Within DFT (PBEsol), trigonal Pt3Au2 (P-3m1) is found to have a bulk modulus B_0 of 238 GPa.
tetragonal Cu2MgGeSe4 (I-42m) was studied in PET-MAD-S 1.6 (machine-learned potential), where its bulk modulus B_0 equals 59 GPa.
Within hybrid DFT (HSE06), Ni6Ga4AlTl (I4/mmm) is found to have a bulk modulus B_0 of 158 GPa.
tetragonal AgCuAl4 (P4/mcc) was studied in DFT (PBEsol), where its bulk modulus B_0 equals 101 GPa.
Within DFT (PBEsol), tetragonal KMg4SbBi2 (P4/mmm) is found to have a bulk modulus B_0 of 24 GPa.
Within PET-MAD-S 1.6+D3(BJ) (machine-learned potential), AlAsSiSe (P3m1) is found to have a bulk modulus B_0 of 36 GPa.
Within PET-MAD-S 1.6 (machine-learned potential), rhombohedral ordered Ba0.5Ca0.5F (R-3m) is found to have a bulk modulus B_0 of 41 GPa.
Within PET-OMAD-S (machine-learned potential), orthorhombic RuPdInGa (Pmmm) is found to have a bulk modulus B_0 of 165 GPa.
Within PET-MAD-S 1.6 (machine-learned potential), cubic MgSiF6 (Fm-3m) is found to have a bulk modulus B_0 of 92 GPa.
Within DFT (r2SCAN), trigonal BaSi2 (under an applied pressure of 2 GPa) is found to have a bulk modulus B_0 of 64 GPa. Experimentally, BaSi2 (Pnma) at ambient pressure has a bulk modulus of 27.9 GPa.
Within DFT (PBEsol), hexagonal ScSe (P63/mmc) is found to have a bulk modulus B_0 of 91 GPa.
SnGe3C2 (P3m1) was studied in hybrid DFT (HSE06), where its bulk modulus B_0 equals 109 GPa.